Computed values

Within DD-RSH-CAM, as a correction to r²SCAN+rVV10, the (0001) surface of CaLa4Si3O13 in P-3 is found to have an E_vac − E_VBM (DD-RSH-CAM) of 6.92 eV and an electron affinity (EA) from the DD-RSH-CAM hybrid functional of -1.05 eV.
Within DD-RSH-CAM, as a correction to r²SCAN+rVV10, the (140) surface of K2S in Amm2 is found to have an E_vac − E_VBM (DD-RSH-CAM) of 3.97 eV and an electron affinity (EA) from the DD-RSH-CAM hybrid functional of -0.55 eV.
Within DD-RSH-CAM, as a correction to r²SCAN+rVV10, the (010) surface of Cs6Sb2Se7 in P-1 is found to have an E_vac − E_VBM (DD-RSH-CAM) of 3.82 eV and an electron affinity (EA) from the DD-RSH-CAM hybrid functional of 0.80 eV.
The (101) surface of MoNa4O4Te in P-42m (against: GaAs) was studied in DD-RSH-CAM, as a correction to r²SCAN+rVV10, where its E_vac − E_VBM (DD-RSH-CAM) equals 5.50 eV and its electron affinity (EA) from the DD-RSH-CAM hybrid functional equals 1.13 eV.
The (100) surface of W3O12S in P2_1/c was studied in DD-RSH-CAM, as a correction to r²SCAN+rVV10, where its E_vac − E_VBM (DD-RSH-CAM) equals 11.58 eV and its electron affinity (EA) from the DD-RSH-CAM hybrid functional equals 8.07 eV.
The (001) surface of KBa3(CN2)(N3)F4 in Cmme was studied in DD-RSH-CAM, as a correction to r²SCAN+rVV10, where its E_vac − E_VBM (DD-RSH-CAM) equals 3.82 eV and its electron affinity (EA) from the DD-RSH-CAM hybrid functional equals -2.55 eV.
The (010) surface of MgY2GeO6 in P2_1/c was studied in DD-RSH-CAM, as a correction to r²SCAN, where its E_vac − E_VBM (DD-RSH-CAM) equals 8.63 eV and its electron affinity (EA) from the DD-RSH-CAM hybrid functional equals 0.57 eV.
The (001) surface of Nb5Na6SbF36 in P1 was studied in DD-RSH-CAM, as a correction to r²SCAN+rVV10 (remark: from the mean of two unlike faces), where its E_vac − E_VBM (DD-RSH-CAM) equals 15.66 eV and its electron affinity (EA) from the DD-RSH-CAM hybrid functional equals 3.57 eV.
The (010) surface of Hf3AlLaSr5Ge2O18 in Cm (against: GaN) was studied in DD-RSH-CAM, as a correction to r²SCAN (remark: a learned potential puts a cut that couldn't be used 0.20 J/m² lower), where its E_vac − E_VBM (DD-RSH-CAM) equals 8.23 eV and its electron affinity (EA) from the DD-RSH-CAM hybrid functional equals 0.50 eV.
Within DD-RSH-CAM, as a correction to r²SCAN+rVV10, the (101) surface of Er3TbBr6 in P2/m (remark: 4f levels left out) is found to have an E_vac − E_VBM (DD-RSH-CAM) of 4.69 eV and an electron affinity (EA) from the DD-RSH-CAM hybrid functional of 2.93 eV.
The (0001) surface of LaRbSi2Te2O12 in P312 was studied in DD-RSH-CAM, as a correction to r²SCAN+rVV10, where its E_vac − E_VBM (DD-RSH-CAM) equals 7.38 eV and its electron affinity (EA) from the DD-RSH-CAM hybrid functional equals -0.19 eV.
Within DD-RSH-CAM, as a correction to r²SCAN, the (0001) surface of Ba3(AsO4)2 in R-3m is found to have an E_vac − E_VBM (DD-RSH-CAM) of 6.91 eV and an electron affinity (EA) from the DD-RSH-CAM hybrid functional of -1.41 eV.
The (001) surface of InBiF8 in P-1 was studied in DD-RSH-CAM, as a correction to r²SCAN+rVV10, where its E_vac − E_VBM (DD-RSH-CAM) equals 14.83 eV and its electron affinity (EA) from the DD-RSH-CAM hybrid functional equals 6.71 eV.
The (001) surface of Ge7Se12Cl4 in P-4 was studied in DD-RSH-CAM, as a correction to r²SCAN+rVV10, where its E_vac − E_VBM (DD-RSH-CAM) equals 7.33 eV and its electron affinity (EA) from the DD-RSH-CAM hybrid functional equals 4.21 eV.
The (100) surface of magnesium carbonate in Pnma was studied in DD-RSH-CAM, as a correction to r²SCAN+rVV10, where its E_vac − E_VBM (DD-RSH-CAM) equals 10.24 eV and its electron affinity (EA) from the DD-RSH-CAM hybrid functional equals 0.61 eV.
The (010) surface of Cd5S5HCl in Pmn2_1 was studied in DD-RSH-CAM, as a correction to r²SCAN+rVV10, where its E_vac − E_VBM (DD-RSH-CAM) equals 8.62 eV and its electron affinity (EA) from the DD-RSH-CAM hybrid functional equals 5.52 eV.
Within DD-RSH-CAM, as a correction to r²SCAN+rVV10, the (100) surface of GaInTe2 in C2/c is found to have an E_vac − E_VBM (DD-RSH-CAM) of 4.92 eV and an electron affinity (EA) from the DD-RSH-CAM hybrid functional of 3.77 eV.
Within DD-RSH-CAM, as a correction to r²SCAN+rVV10, the (010) surface of arsenic trisulfide in P2_1/c is found to have an E_vac − E_VBM (DD-RSH-CAM) of 6.21 eV and an electron affinity (EA) from the DD-RSH-CAM hybrid functional of 3.52 eV.
Within DD-RSH-CAM, as a correction to r²SCAN+rVV10, the (100) surface of cesium monosilicide in C2/c (against: water) is found to have an E_vac − E_VBM (DD-RSH-CAM) of 2.58 eV and an electron affinity (EA) from the DD-RSH-CAM hybrid functional of 0.05 eV.
The (010) surface of Bi5TlB10O24 in Pc was studied in DD-RSH-CAM, as a correction to r²SCAN+rVV10, where its E_vac − E_VBM (DD-RSH-CAM) equals 9.73 eV and its electron affinity (EA) from the DD-RSH-CAM hybrid functional equals 4.98 eV.
Within DD-RSH-CAM, as a correction to r²SCAN+rVV10, the (001) surface of Al4KO2N3 in P-4m2 is found to have an E_vac − E_VBM (DD-RSH-CAM) of 2.14 eV and an electron affinity (EA) from the DD-RSH-CAM hybrid functional of -4.44 eV.
The (01-12) surface of ilmenite-type calcium stannate was studied in DD-RSH-CAM, as a correction to r²SCAN, where its E_vac − E_VBM (DD-RSH-CAM) equals 7.90 eV and its electron affinity (EA) from the DD-RSH-CAM hybrid functional equals 1.58 eV. As measured, CaSnO3 (Pnma) has an ionisation energy of 8.207 eV (film, 17 nm, in situ UPS).
Within DD-RSH-CAM, as a correction to r²SCAN+rVV10, the (010) surface of La2GaN3 in C2/c (remark: about 1.5 eV more on a face of like energy) is found to have an E_vac − E_VBM (DD-RSH-CAM) of 2.84 eV and an electron affinity (EA) from the DD-RSH-CAM hybrid functional of 0.10 eV.
The (131) surface of K7AsS2 in Cmcm (against: water) was studied in DD-RSH-CAM, as a correction to r²SCAN+rVV10, where its E_vac − E_VBM (DD-RSH-CAM) equals 2.41 eV and its electron affinity (EA) from the DD-RSH-CAM hybrid functional equals 0.14 eV.